First-principles data

Compound  Space group  System  experiment  Functional  Remark  Result
Sc₃Hg₃CN  P3m1, no. 156  -  -  r2SCAN+rVV10, for the best-conducting or the mean polarisation  above a zero of ε1 at 1.28 eV that is too damped to count  energy of the lowest plasmon for the best-conducting or the mean polarisation 11.34 eV
Tc₄RuB₂  C2/c, no. 15  pair: Ru Tc  -  a learned potential  -  cost of the cheapest exchange of two atoms by a learned potential, in cells that it relaxed and DFT didn't -0.10 eV; height of the lowest other order in the smallest cells, or in any if it lies clearly below the crystal, by a learned potential, in cells that it relaxed and DFT didn't -12 meV per atom
RbBa(CO₃)F  P6̄m2, no. 187  -  -  DFT (r2SCAN)  -  density 3.75 g/cm³; energy above competing phases 22 meV/atom; cohesive energy 5.39 eV/atom
Sr2AgS2I2  I4/mmm  -  -  r2SCAN+rVV10  -  density 4.88 g/cm³; energy above competing phases 31 meV/atom; cohesive energy 3.84 eV/atom; states at Fermi level 0.11 per eV per atom
TaO2F  P4/mmm  -  TaO2F (perovskite-type with empty A site, Pm-3m): band gap 4.1 eV (powder, diffuse reflectance)  DFT (r2SCAN)  -  computed least direct gap 3.01 eV
BaSn₂Te₂S  Imm2, no. 44  -  -  DFT (r2SCAN)  -  formation energy -0.93 eV per atom
iridarsenite (IrAs2)  P21/c  -  -  DFT (r2SCAN)  without LO-TO splitting  highest zone-center phonon frequency 318 cm⁻¹
Cs₃AuGe₄  Pmmn, no. 59  -  volume 35.69 Å³/atom (diffraction)  DFT (r2SCAN)  -  volume 36.8 Å³ per atom
Lu₂TiO₅  P1̄, no. 2  -  -  r2SCAN, of the electrons alone, at long wavelengths  -  refractive index 2.118; birefringence 0.102
KAsF₆  R3̄, no. 148  -  -  r2SCAN+rVV10  -  density 3.27 g/cm³; energy above competing phases 26 meV/atom; cohesive energy 3.82 eV/atom
LiScMgSb₂  P3m1, no. 156  -  -  DFT (r2SCAN)  -  formation energy -0.80 eV per atom
HfTi₃Os₄  Im3̄m, no. 229  -  -  phonons alone in r2SCAN, at 300 K  -  mean free path of electrons at 300 K in r2SCAN 57.9 nm
TaPt₃  Pmma, no. 51  -  -  DFT (r2SCAN)  -  net magnetic moment 0.00 μB per atom
ZrSn₂SeS₅  P3m1, no. 156  -  -  hybrid DFT (HSE06)  -  computed least direct gap 2.03 eV
LuCuSi  P63/mmc  -  -  DFT-PBEsol  -  density 8.74 g/cm³; states at Fermi level 0.37 per eV per atom
Hf₂Au₂GaAl  P4̄m2, no. 115  -  -  hybrid DFT (HSE06)  without LO-TO splitting  highest zone-center phonon frequency 288 cm⁻¹
KTi₃Bi₃Te  R3̄m, no. 166  -  -  DFT (r2SCAN)  -  density 7.27 g/cm³; energy above competing phases 38 meV/atom; cohesive energy 3.48 eV/atom; states at Fermi level 0.39 per eV per atom
Cs₂NbSbO₆  P2₁/m, no. 11  temperature: 300  -  Boltzmann equation in r2SCAN  -  mean lattice thermal conductivity in r2SCAN at 300 K 1.13 W/(m K)
Lu₂YCu  P4/mmm, no. 123  -  -  DFT-PBEsol  -  density 8.70 g/cm³; states at Fermi level 1.26 per eV per atom
Li₂CaSnSe₄  I4̄2m, no. 121  -  -  DFT (r2SCAN)  -  volume 24.8 Å³ per atom
Ag2ZnF4  I4/mmm  -  -  DFT (r2SCAN)  -  volume 13.7 Å³ per atom
Be2SiO4  R-3  temperature: 300, bands: hse06, carriers: holes, doping: 19  -  r2SCAN's bands fitted to HSE06's (with spin-orbit coupling)  -  band gap of the bands used, in HSE06 with spin-orbit coupling 7.89 eV
MgNb₂W₂O₁₂  R3, no. 146  -  -  hybrid DFT (HSE06)  -  computed band gap 3.88 eV
Rb₂Cu₂ZrS₄  C2/m, no. 12  -  -  hybrid DFT (HSE06)  -  net magnetic moment 0.00 μB per atom